Q: What does r2SCAN meta-GGA give for a freestanding sheet of BiSbTe3 (parallel-stacked bilayer, Te on top of Te)?
A: The calculated smallest direct gap is 0.947 eV.

Q: What does PBE+D3 give for a freestanding sheet of InGaS2 (remark: doubtful)?
A: The ionization potential is 6.53 eV.

Experiment gives Al (Fm-3m) a density of 2.699 g/cm³ (298 K, hard drawn).
Task: estimate the r2SCAN meta-GGA result for dhcp Al.
Answer: density 2.815 g/cm³, mean distance to the nearest neighbour 2.818 Å, lattice constant a 2.818 Å, lattice constant c 9.260 Å and mean distance from Al to its 12 nearest neighbours 2.824 Å

Q: What does DFT (PBEsol) give for Co2PdPtNi2 [P3m1, #156] (superlattice with 2/2 periodicity)?
A: The volume is 12.2 Å³ per atom.

Task: estimate the rev-vdW-DF2 result for a sheet of MoTe2 (two layers, parallel, Te over a hollow).
Answer: calculated band gap 0.99 eV

Task: estimate the DFT (PBE) result for MgCdHg2Te4 [Pc, #7] (superlattice with 2/2 periodicity).
Answer: formation energy -0.43 eV per atom

Q: What does DFT-LDA give for NaLiNb2O6 [R3, #146]?
A: The volume is 11.0 Å³ per atom.

Q: What does DFT (PBEsol) give for Ni3Sn2BiSb [Pm, #6] (superlattice with 2/2 periodicity)?
A: The calculated band gap is 0.00 eV.

Q: What does SevenNet-0 (machine-learned potential) give for Li2SrTaNbO7 [I4mm, #107] (superlattice with 1/1 periodicity)?
A: The highest zone-centre vibration of the computed cell is 767.1 cm⁻¹.

Task: estimate the DFT (PBEsol) result for CsRbO2 [Pmmm, #47] (superlattice with 2/2 periodicity).
Answer: mean electron effective mass 0.61 electron masses

Task: estimate the DFT-LDA result for SnMoNi6 [P21/m] (2 + 2 superlattice).
Answer: density of states within about 0.4 eV of the Fermi level 0.771 states/eV per atom

Q: What does PBE+rVV10L give for Al2AsPS4Se4 [P2, #3] (superlattice with 1/1 periodicity)?
A: The calculated band gap is 1.28 eV.

Task: estimate the DFT (PBE) result for CsRbBr2 [P4/mmm, #123] (superlattice with 4/4 periodicity).
Answer: volume 39.6 Å³ per atom

Q: What does HSE06@PBE give for SrSe2 [I4/mmm, #139]?
A: The calculated band gap is 1.51 eV.

Q: What does PBE+D3(BJ) give for ZrSnS2Se2 [P3m1]?
A: The formation energy is -0.97 eV per atom.

Task: estimate the PBE+D3(BJ) result for a freestanding sheet of GaSe (parallel-stacked bilayer, Se on top of Se).
Answer: lattice constant a 3.773 Å, mean distance to the nearest neighbour 2.468 Å, height between the outermost atoms 13.45 Å and spacing of the two layers' centres 8.613 Å

Task: estimate the DFT (PBE) result for LaScLu2O6 [P3m1, #156] (superlattice with 1/1 periodicity).
Answer: volume 13.3 Å³ per atom

Q: What does DFT (PBEsol) give for WRe3 [P-6m2]?
A: The density is 20.69 g/cm³, the mean distance to the nearest neighbour is 2.725 Å, the lattice constant a is 2.759 Å, the lattice constant c is 9.043 Å and the mean distance from W to its 12 nearest neighbours is 2.788 Å.

Q: What does MACE-MPA-0 (machine-learned potential) give for PtAu [Cmmm, #65] (superlattice with 3/3 periodicity)?
A: The volume is 17.0 Å³ per atom.

Measurements on PbZrO3 (Pbam) find a volume of 14.25 Å³/atom (300 K, diffraction).
Task: estimate the DFT (PBE) result for PbZrO3 [P4mm, #99].
Answer: volume 14.9 Å³ per atom

Task: estimate the WC result for 4H hexagonal Ag.
Answer: density of states within about 0.4 eV of the Fermi level 0.271 states/eV per atom

Task: estimate the revPBE result for Pb2CSn [P3m1, #156].
Answer: density of states within about 0.4 eV of the Fermi level 0.488 states/eV per atom

Task: estimate the DFT-LDA result for ThSiTe [I4/mmm, #139].
Answer: density of states within about 0.4 eV of the Fermi level 0.296 states/eV per atom

Task: estimate the DFT (PBE) result for La4Sb2F4BrCl [Pmm2, #25] (superlattice with 1/1 periodicity).
Answer: mean distance from Br to its 9 nearest neighbours 3.204 Å